First-principles data

Calculations on K4CdP2 in No. 166 with r2SCAN meta-GGA (remark: doubtful) yield a mean electronic dielectric constant ε∞ of 4.458 and a n∞ (orientational average) of 2.111.
Calculations on NaMgAs in P4/nmm with GGA-PBEsol (remark: doubtful) yield a mean electronic dielectric constant ε∞ of 8.236 and a n∞ (orientational average) of 2.870.
With PBE+D3(BJ), we obtain for zinc-blende GaN (+1.5% biaxial strain parallel to (001), zero out-of-plane strain) a mean electronic dielectric constant ε∞ of 6.359 and a n∞ (orientational average) of 2.522. In experiments on unstrained GaN (cubic, F-43m), the refractive index is 2.312 (extrapolated to infinite wavelength). In experiments on unstrained GaN (zinc blende, F-43m), the electronic permittivity is 5.35 (single crystal, 300 K).
Calculations on Sb2S3 in No. 62 with PBE+D3(BJ) (remark: doubtful) yield a mean electronic dielectric constant ε∞ of 15.00 and a n∞ (orientational average) of 3.873. When Sb2S3 (Pnma) is measured, the electronic permittivity is 9.5 (along c, 320 K, infrared reflectance) and the refractive index is 4.46 (stibnite, at 589.3 nm, 293 K).
Calculations on alpha-PbO2-type SnO2 in Pbcn with GGA-PBE (remark: doubtful) yield a mean electronic dielectric constant ε∞ of 5.065 and a n∞ (orientational average) of 2.251. When SnO2 (P42/mnm) is measured, the refractive index is 1.997 (at 589 nm). When SnO2 (rutile, P42/mnm) is measured, the electronic permittivity is 3.9.
With GGA-PBE, we obtain for wurtzite AlN in P63mc a mean electronic dielectric constant ε∞ of 4.489, a n∞ (orientational average) of 2.119 and a linear birefringence (e-ray index minus o-ray index) of 0.052. Experimentally, it has an electronic permittivity of 4.6 and a refractive index of 2.25 (wurtzite, at 400 nm).
With r2SCAN meta-GGA, we obtain for In2AlP2As in P3m1 (remark: doubtful) a mean electronic dielectric constant ε∞ of 9.306 and a n∞ (orientational average) of 3.050.
With GGA-PBEsol, we obtain for TiO2 in P6222 (+1.5% shear strain between [1-100] and [11-20]) a mean electronic dielectric constant ε∞ of 3.664 and a n∞ (orientational average) of 1.914. In the lab, unstrained TiO2 (phase not stated) shows a refractive index of 2.7. In the lab, unstrained TiO2 (rutile, P42/mnm) shows an electronic permittivity of 7 (single crystal, direction not clearly stated).
With GGA-PBEsol, we obtain for HgZn3S4 in Pm (at 1.5 GPa) (remark: doubtful) a mean electronic dielectric constant ε∞ of 6.853 and a n∞ (orientational average) of 2.618.
Calculations on 4H-SnS2 (+1.6% isotropic strain within the (0001) plane) with DFT-LDA (remark: doubtful) yield a mean electronic dielectric constant ε∞ of 8.552. Measurements on unstrained SnS2 (P-3m1) find an electronic permittivity of 5.7 (along c, infrared reflectivity).
With GGA-PBEsol, we obtain for alpha-cristobalite SiO2 in No. 92 (+2% isotropic strain within the (100) plane) a mean electronic dielectric constant ε∞ of 2.202 and a lowest optical phonon frequency at Γ (imaginary shown as negative) of 19.69 cm^-1. As measured, unstrained SiO2 (P43212) has an electronic permittivity of 2.211 (in the basal plane).
Calculations on MoSSe in No. 187 (-1.6% isotropic strain within the (0001) plane) with PBE+D3(BJ) (remark: doubtful) yield a mean electronic dielectric constant ε∞ of 13.79.
Calculations on TiSiO4 in No. 65 with GGA-PBEsol (remark: doubtful) yield a mean electronic dielectric constant ε∞ of 5.738 and a n∞ (orientational average) of 2.396.
With GGA-PBEsol, we obtain for ZnSiN2 in No. 156 (remark: doubtful) a mean electronic dielectric constant ε∞ of 6.017 and a n∞ (orientational average) of 2.453. Measurements on ZnSiN2 (Pna21) find a refractive index of 2.205 (film, at 676.4 nm, along c, TE max guided mode, assumed to be n_z).
With GGA-PBE, we obtain for ordered Cd0.5Zn0.5Te in No. 115 (uniaxial [001] strain of +0.8%) (remark: doubtful) a mean electronic dielectric constant ε∞ of 9.672 and a n∞ (orientational average) of 3.110.
With GGA-PBEsol, we obtain for InAl2PAs2 in I-4m2 (remark: doubtful) a mean electronic dielectric constant ε∞ of 10.34 and a n∞ (orientational average) of 3.216.